DFT results

| formula | symmetry | functional | result | measured |
|---|---|---|---|---|
| C₇H₁₃O₈N | P1, #1 | r²SCAN+rVV10 | volume 8.4 Å³ per atom | volume 8.84 Å³/atom (293 K, diffraction) |
| CsSb₂ | C2/m, #12 | r²SCAN+rVV10 | distance to the next valence band 0.65 eV | - |
| SrLa2Se3 | Immm | r²SCAN+rVV10 | colour CIELAB (L*) 50; colour CIELAB (a*) 1; colour CIELAB (b*) 29; colour CIELAB (C*) 29 | - |
| ordered Hf₀.₂₅Zr₀.₂₅Ti₀.₅N | P2/m, #10 | r²SCAN | elastic constant (C46) 33.0 GPa | - |
| RbCsSiOSeS | C2/m, #12 | r²SCAN+rVV10 | hole mass (at 10° from [10−1]) 6.4 m_e; hole mass (at 17° from [101]) 8.2 m_e; hole mass (along b) 8.3 m_e | - |
| C₄H₅FO₂ | P2₁/c, #14 | HSE06 | calculated band gap 4.67 eV | - |
| CuZr₄Sc | P4/mmm, #123 | r²SCAN | plasma frequency 2.89 eV; rms Fermi velocity 2.68 ×10⁵ m/s; resistivity times mean free path 17.3 ×10⁻¹⁶ Ω m²; lowest plasma frequency 1.69 eV; highest plasma frequency 3.34 eV; resistivity times mean free path along best axis 13.0 ×10⁻¹⁶ Ω m² | - |
| Sn₂Ta₅Ti | P4̄m2, #115 | r²SCAN | mean Bader basin volume (Ti) 11.4 Å³; mean Bader basin volume (Ta) 18.4 Å³; mean Bader basin volume (Sn) 22.2 Å³ | - |
| NaFeN | P21/c | HSE06 | calculated least direct gap 2.48 eV | - |
| InMg₂Rb₂Cl₇ | I4/mmm, #139 | r²SCAN+rVV10 | calculated band gap 4.45 eV | - |
| HfRb₂SeS₂ | Cmcm, #63 | r²SCAN+rVV10 | formation energy -1.70 eV per atom | - |
| MoVAs₄ | Cm, #8 | r²SCAN | shear modulus 96.1 GPa; Young's modulus 233 GPa; Poisson ratio 0.21; density 7.46 g/cm³; hydrostatic bulk modulus 134 GPa; universal anisotropy index 0.17 | - |
| GeNTe | Cm, #8 | r²SCAN+rVV10 shifted to the HSE06 gap | refractive index at 589 nm (perpendicular to the ab plane) 2.68; refractive index at 589 nm (along a) 3.36; refractive index at 589 nm (along b) 3.36 | - |
| Pt₄Pd₇Ni | P3̄m1, #164 | r²SCAN | volume 14.8 Å³ per atom | - |
| AlVTa | Imma, #74 | r²SCAN | log moment slope with log volume 10.3; hydrostatic bulk modulus 170 GPa | - |
| Bi₂Zr₃Sb | Cmcm, #63 | r²SCAN+rVV10 | plasma frequency 2.34 eV; rms Fermi velocity 3.03 ×10⁵ m/s; resistivity times mean free path 29.3 ×10⁻¹⁶ Ω m²; lowest plasma frequency 2.18 eV; highest plasma frequency 2.46 eV; resistivity times mean free path along best axis 26.7 ×10⁻¹⁶ Ω m² | - |